Relaxed structures from a DFT study of Cu on Ti's site in TiO2 (P42/mnm)

They can include metastable forms and reference structures, such as a clean host or a free molecule. Learned potentials proposed many of the starting structures, and made any amorphous part.

A periodic cell (CuO52Ti25, net moment 1 μB), relaxed in DD-RSH-CAM with forces of up to 0.16 eV/Å left:
78
Lattice="9.1927 0 -2.9531 0 4.5963 -8.8593 4.5963 9.1927 0" pbc="T T T"
Ti 6.972 6.873 -10.322
O 10.087 8.223 -10.325
O 8.32 10.055 -10.325
Ti 11.483 11.462 -10.291
O 10.075 12.887 -10.314
O 8.271 5.545 -10.213
Ti 9.238 4.609 -8.89
Ti 4.612 4.676 -8.873
O 3.06 7.643 -8.859
Ti 4.643 9.253 -8.889
O 5.987 10.642 -8.887
O 7.819 12.368 -8.853
O 12.356 12.377 -8.87
O 5.978 6.02 -8.829
O 10.637 6.026 -8.833
O 7.778 7.793 -8.831
Ti 9.217 9.112 -8.787
O 10.579 10.576 -8.844
O 5.486 3.74 -7.39
O 3.677 5.494 -7.367
O 5.469 8.304 -7.392
O 10.097 8.284 -7.358
O 8.306 10.041 -7.392
O 3.698 10.064 -7.382
O 12.89 10.116 -7.416
Ti 11.412 11.548 -7.398
Ti 6.865 11.596 -7.405
O 8.287 5.507 -7.349
Ti 11.457 6.831 -7.252
Ti 6.886 6.874 -7.349
O 0.964 3.65 -7.193
Ti 2.448 7.02 -7.175
O 3.248 3.182 -5.915
O 7.739 3.236 -5.942
Ti 4.572 4.576 -5.88
Ti 9.074 4.581 -5.914
O 5.994 6.016 -5.887
O 10.589 5.991 -5.888
O 7.759 7.793 -5.882
Ti 4.707 9.269 -5.936
Ti 9.149 9.278 -5.889
O 6.04 10.575 -5.914
O 10.517 10.657 -5.939
O 3.23 7.815 -5.845
O 12.74 10.165 -4.652
Ti 6.882 2.271 -4.419
Ti 2.265 2.358 -4.423
O 10.061 3.621 -4.418
O 0.898 3.726 -4.413
O 5.477 3.75 -4.403
O 8.304 5.446 -4.408
O 3.694 5.485 -4.404
Ti 11.449 6.895 -4.355
Ti 6.848 6.976 -4.428
O 5.488 8.312 -4.439
O 10.098 8.295 -4.441
O 8.321 10.074 -4.414
O 1.393 1.444 -3.078
O 3.191 3.16 -2.96
Ti 9.255 4.526 -2.999
O 7.824 7.758 -2.958
Ti 9.245 9.178 -2.959
Ti 4.474 9.299 -3.011
O 6.027 1.396 -2.947
O 7.776 3.17 -2.941
Ti 4.668 4.651 -2.933
O 10.567 5.944 -2.94
O 5.972 6.068 -2.885
O 12.286 7.712 -2.927
O 3.233 7.756 -2.904
Cu 13.511 9.158 -2.919
Ti 2.342 2.278 -1.567
O 3.778 0.903 -1.52
O 5.474 3.724 -1.457
Ti 7.112 6.798 -1.466
O 3.677 5.453 -1.45
O 5.694 8.742 -1.415
O 1.39 0.736 -0.656

A periodic cell (CuO52Ti25, net moment 3 μB), relaxed in DD-RSH-CAM:
78
Lattice="9.1927 0 -2.9531 0 4.5963 -8.8593 4.5963 9.1927 0" pbc="T T T"
Ti 11.519 11.506 -10.352
O 8.295 5.498 -10.313
Ti 6.929 6.865 -10.347
O 10.084 8.302 -10.334
O 8.307 10.085 -10.339
O 10.084 12.9 -10.331
Cu 0.002 4.596 -8.859
Ti 4.609 4.602 -8.855
Ti 9.191 4.594 -8.906
O 1.416 6.008 -8.857
O 6.005 6.002 -8.855
O 10.602 6.002 -8.858
O 3.188 7.784 -8.858
O 7.785 7.786 -8.857
Ti 4.595 9.169 -8.854
Ti 9.198 9.212 -8.865
O 6.004 10.601 -8.857
O 10.601 10.599 -8.857
O 7.782 12.386 -8.858
O 12.384 12.383 -8.862
O 0.901 3.694 -7.357
O 5.487 3.704 -7.383
O 3.709 5.487 -7.38
O 8.303 5.492 -7.38
Ti 2.279 6.877 -7.39
Ti 6.913 6.895 -7.385
O 5.487 8.3 -7.383
O 10.086 8.301 -7.381
O 3.709 10.084 -7.382
O 8.306 10.084 -7.382
O 12.897 10.087 -7.389
Ti 6.868 11.511 -7.388
Ti 11.499 11.474 -7.384
O 3.192 3.19 -5.903
O 7.785 3.19 -5.913
Ti 4.605 4.594 -5.899
Ti 9.201 4.605 -5.922
O 6.006 6.001 -5.903
O 10.602 6.002 -5.91
O 3.191 7.786 -5.902
O 7.787 7.787 -5.908
Ti 4.591 9.185 -5.889
Ti 9.191 9.195 -5.912
O 6.008 10.598 -5.899
O 10.602 10.598 -5.909
O 12.893 10.094 -4.454
Ti 2.296 2.313 -4.429
Ti 6.927 2.277 -4.424
O 0.896 3.703 -4.424
O 5.488 3.705 -4.429
O 10.084 3.705 -4.429
O 3.707 5.488 -4.431
O 8.307 5.489 -4.429
Ti 2.303 6.894 -4.429
Ti 6.881 6.895 -4.428
Ti 11.515 6.909 -4.421
O 5.491 8.297 -4.431
O 10.084 8.302 -4.432
O 8.306 10.085 -4.429
O 6.011 1.402 -2.953
O 3.192 3.19 -2.955
O 7.79 3.187 -2.955
Ti 9.199 4.616 -2.957
O 6.009 6.003 -2.954
O 10.605 6.005 -2.953
O 3.192 7.786 -2.954
O 7.789 7.787 -2.957
O 12.377 7.78 -2.954
Ti 9.183 9.185 -2.955
O 1.409 1.405 -2.95
Ti 4.596 4.576 -2.945
Ti 4.605 9.193 -2.903
O 3.709 0.889 -1.48
Ti 2.275 2.282 -1.461
O 5.485 3.704 -1.473
O 3.709 5.487 -1.478
Ti 6.866 6.917 -1.465
O 5.498 8.29 -1.499

A periodic cell (CuO52Ti25, charge +1, net moment 2 μB), relaxed in HSE06 with forces of up to 0.13 eV/Å left:
78
Lattice="9.1927 0 -2.9531 0 4.5963 -8.8593 4.5963 9.1927 0" pbc="T T T"
Ti 6.969 6.911 -10.327
O 10.088 8.207 -10.331
O 8.33 10.034 -10.326
Ti 11.491 11.485 -10.272
O 10.074 12.892 -10.32
O 8.275 5.563 -10.24
Ti 4.62 4.709 -8.88
Ti 9.242 4.651 -8.887
O 3.065 7.66 -8.868
Ti 4.623 9.275 -8.918
O 5.975 10.635 -8.897
O 7.829 12.355 -8.854
O 12.35 12.384 -8.858
O 5.979 6.014 -8.831
O 10.633 6.011 -8.84
O 7.771 7.799 -8.829
Ti 9.243 9.099 -8.768
O 10.577 10.573 -8.836
O 5.482 3.735 -7.376
O 3.672 5.498 -7.382
O 8.279 5.496 -7.365
O 5.47 8.294 -7.387
O 10.095 8.273 -7.351
O 3.69 10.06 -7.377
O 8.298 10.053 -7.394
O 12.872 10.116 -7.397
Ti 6.865 11.627 -7.433
Ti 11.388 11.576 -7.392
O 0.861 3.688 -7.346
Ti 6.883 6.878 -7.346
Ti 11.449 6.821 -7.228
Ti 2.461 7.034 -7.179
Ti 4.7 9.244 -5.98
O 3.193 3.209 -5.945
O 7.768 3.186 -5.912
Ti 4.557 4.592 -5.875
Ti 9.046 4.585 -5.892
O 5.983 6.02 -5.883
O 10.583 5.968 -5.888
O 7.76 7.791 -5.881
Ti 9.123 9.299 -5.881
O 6.009 10.596 -5.937
O 10.559 10.617 -5.907
O 3.239 7.824 -5.833
Ti 2.197 2.338 -4.462
O 12.827 10.08 -4.453
Ti 6.888 2.232 -4.398
O 10.065 3.62 -4.425
O 0.885 3.718 -4.448
O 5.48 3.73 -4.422
O 8.299 5.446 -4.411
O 3.702 5.492 -4.41
Ti 6.839 6.992 -4.431
O 5.484 8.327 -4.403
O 10.081 8.289 -4.431
O 8.297 10.086 -4.421
Ti 11.438 6.91 -4.339
O 1.382 1.455 -3.046
O 3.199 3.193 -2.991
Ti 9.284 4.518 -2.989
Ti 4.698 4.651 -2.959
Ti 9.238 9.167 -2.955
Ti 4.431 9.312 -3.047
O 6.012 1.396 -2.943
O 7.772 3.18 -2.945
O 10.564 5.944 -2.935
O 5.976 6.06 -2.891
O 12.309 7.709 -2.93
O 3.229 7.77 -2.902
O 7.804 7.774 -2.941
Cu 13.591 9.154 -2.896
Ti 2.388 2.362 -1.624
O 3.766 0.928 -1.514
O 5.466 3.715 -1.462
O 3.671 5.45 -1.46
Ti 7.128 6.754 -1.471
O 5.756 8.711 -1.368
O 1.515 0.602 -0.621

A periodic cell (CuO52Ti25, charge +1, net moment 2 μB), relaxed in DD-RSH-CAM with forces of up to 0.17 eV/Å left:
78
Lattice="9.1927 0 -2.9531 0 4.5963 -8.8593 4.5963 9.1927 0" pbc="T T T"
Ti 6.957 6.911 -10.316
O 10.094 8.206 -10.324
O 8.337 10.018 -10.323
Ti 11.481 11.467 -10.28
O 10.067 12.897 -10.314
O 8.264 5.594 -10.183
Ti 9.236 4.647 -8.888
Ti 4.625 4.697 -8.874
O 3.065 7.66 -8.867
Ti 4.609 9.264 -8.913
O 5.978 10.638 -8.893
O 7.82 12.347 -8.86
O 12.345 12.379 -8.861
O 5.971 6.025 -8.821
O 10.648 6.02 -8.835
O 7.762 7.811 -8.815
Ti 9.234 9.1 -8.763
O 10.578 10.574 -8.83
O 5.48 3.745 -7.374
O 3.668 5.5 -7.383
O 8.278 5.498 -7.351
O 5.462 8.302 -7.383
O 3.687 10.05 -7.376
O 8.309 10.052 -7.382
O 12.876 10.125 -7.406
Ti 6.834 11.634 -7.438
Ti 11.39 11.579 -7.395
O 0.86 3.709 -7.347
Ti 6.884 6.88 -7.346
O 10.093 8.273 -7.348
Ti 11.456 6.827 -7.235
Ti 2.46 7.038 -7.175
Ti 4.697 9.239 -5.972
O 3.188 3.213 -5.945
O 7.762 3.189 -5.914
Ti 4.558 4.591 -5.872
Ti 9.059 4.583 -5.903
O 5.985 6.032 -5.878
O 10.586 5.973 -5.889
O 7.752 7.793 -5.873
Ti 9.135 9.293 -5.883
O 6.01 10.605 -5.938
O 10.563 10.624 -5.905
O 3.238 7.825 -5.828
Ti 2.211 2.341 -4.479
O 12.841 10.086 -4.462
Ti 6.904 2.234 -4.398
O 10.071 3.615 -4.421
O 0.883 3.721 -4.444
O 5.476 3.736 -4.421
O 8.308 5.44 -4.413
O 3.707 5.498 -4.407
Ti 11.428 6.897 -4.351
Ti 6.849 6.987 -4.426
O 5.483 8.339 -4.402
O 10.079 8.289 -4.423
O 8.303 10.083 -4.419
Ti 4.426 9.326 -3.058
O 1.388 1.473 -3.049
O 3.199 3.201 -3.002
Ti 9.275 4.513 -2.991
Ti 4.695 4.66 -2.956
Ti 9.237 9.175 -2.956
O 6.021 1.397 -2.941
O 7.769 3.176 -2.94
O 10.555 5.933 -2.934
O 5.985 6.057 -2.889
O 12.281 7.659 -2.931
O 3.22 7.778 -2.902
O 7.808 7.765 -2.929
Cu 13.511 9.158 -2.87
Ti 2.399 2.379 -1.644
O 3.771 0.937 -1.511
O 5.465 3.723 -1.46
O 3.672 5.447 -1.46
Ti 7.139 6.727 -1.465
O 5.791 8.708 -1.437
O 1.593 0.518 -0.707
